Computed values

Q: What does LDA give for tetragonal YSc$_{2}$GaN$_{4}$ [P4/mmm]?
A: The bulk modulus is 201 GPa.

Task: estimate the rev-vdW-DF2 result for monoclinic Hf$_{3}$ZrS$_{8}$ [C2/m] (ε_[001] = +2%, uniaxial).
Answer: volume 21.9 Å³ per atom

Q: What does MACE-MPA-0 (machine-learned potential) give for AuNiSn2 [P-31m]?
A: The bulk modulus is 86 GPa.

Q: What does HSE06 give for monoclinic LiCrS$_{2}$ [C2/m] (+0.8% biaxial strain parallel to (001))?
A: The calculated band gap is 2.15 eV.

Task: estimate the r²SCAN+rVV10 result for scheelite-type NaLaW$_{2}$O$_{8}$ [I$\bar{4}$] (ε_[001] = +1%, uniaxial).
Answer: hole mass (harmonic mean over directions) 2.509 m_e

Task: estimate the GGA-PBE result for PbSi5C6 [P3m1].
Answer: calculated smallest direct gap 1.013 eV

Q: What does HSE03 give for HfSiC2 [P63mc]?
A: The calculated band gap is 1.57 eV.

Task: estimate the PET-OMat-S (machine-learned potential) result for B3 AlP (+2% biaxial strain parallel to (111)).
Answer: energy relative to the unstrained cell 9.361 meV/atom and mean in-plane stress, positive in tension 3.481 GPa

Task: estimate the HSE06 result for cubic CoH [Fm$\bar{3}$m].
Answer: largest spin moment on one atom 1.611 μB
Experimentally, it has an ordered moment of 1.3 μB (powder, for Co).

Q: What does GGA-PBE give for cubic PbSiO$_{4}$ [F$\bar{4}$3m]?
A: The longitudinal speed of sound in a polycrystal is 5.213 km/s.

Task: estimate the GGA-PBEsol result for a free-standing 2D crystal of CdMnCl$_{4}$ (+2% in-plane uniaxial strain perpendicular to the shortest lattice vector).
Answer: electron affinity 4.41 eV

Q: What does vdW-DF-C09 give for rhombohedral ZnCl$_{2}$ [R$\bar{3}$m]?
A: The elastic constant C33 is 39.24 GPa, the elastic constant C44 is 11.08 GPa and the Poisson's ratio (Hill average) is 0.267.

Q: What does GGA-PBE give for rhombohedral ZnSnO$_{3}$ [R3c] (-3.6% biaxial strain in (0001), no Poisson relaxation)?
A: The calculated band gap is 1.45 eV.
In the lab, unstrained ZnSnO3 (R3c) shows a band gap of 3.4 eV.

Task: estimate the PET-OMat-S (machine-learned potential) result for orthorhombic CrMoN$_{2}$ [Pmm2].
Answer: lowest optical phonon at the zone centre (negative if imaginary) 160.6 cm⁻¹

Task: estimate the GGA-PBE result for cubic Mo$_{3}$Cr$_{2}$B [P4$_{1}$32].
Answer: volume 13.2 Å³ per atom

Q: What does MACE-MPA-0 (machine-learned potential) give for orthorhombic WRuIr$_{2}$O$_{8}$ [Cmmm]?
A: The shear modulus (Hill average) is 75.14 GPa, the Young's modulus (Hill average) is 204.4 GPa, the Poisson's ratio (Hill average) is 0.360, the longitudinal speed of sound in a polycrystal is 5.939 km/s, the transverse speed of sound in a polycrystal is 2.777 km/s and the elastic Debye temperature is 414.5 K.

Q: What does GGA-PBE give for baddeleyite TiO$_{2}$?
A: The calculated band gap is 2.35 eV.
As measured, TiO2 (TiO2(B)) has a band gap of 3.0 eV (n-type).

Task: estimate the r²SCAN result for tetragonal Ca$_{2}$ZrTiO$_{6}$ [I4/m] (remark: doubtful: it includes the strain energy of another functional's geometry).
Answer: formation energy -3.50 eV per atom

Task: estimate the GGA-PBE result for B20 NiSi [P2$_{1}$3] (ε_[111] = -1.5%, uniaxial).
Answer: energy relative to the unstrained cell 1.608 meV/atom and uniaxial stress, positive in tension -2.741 GPa

Q: What does HSE06@PBE give for trigonal GeBi$_{4}$Te$_{7}$ [P$\bar{3}$m1]?
A: The calculated smallest direct gap is 0.661 eV.
Measurements on it find a band gap of 0.21 eV (powder, temperature dependence of resistivity in the intrinsic region).

Task: estimate the GGA-PBEsol result for rhombohedral CdZn$_{4}$S$_{5}$ [R3m] (ε_[0001] = +1.5%, uniaxial).
Answer: hole mass (harmonic mean over directions) 0.510 m_e, energy relative to the unstrained cell 1.498 meV/atom and uniaxial stress, positive in tension 1.720 GPa

Task: estimate the GGA-PBE result for tetragonal CuBiOTe [P4/nmm].
Answer: lattice constant a 4.061 Å, lattice constant c 9.733 Å, density 8.611 g/cm³, mean distance to the nearest neighbour 2.522 Å, shortest distance from Bi to its first shell of neighbours 2.374 Å and longest distance from Bi to its first shell of neighbours 2.374 Å
Measurements on it find a = 4.04, c = 9.52 Å (powder).

Task: estimate the PBE+U result for rhombohedral Pb$_{3}$Cr$_{2}$O$_{6}$ [R$\bar{3}$c].
Answer: formation energy -1.75 eV per atom

Q: What does optB86b-vdW give for HfTiC2 [Cmmm]?
A: The formation energy is -0.12 eV per atom.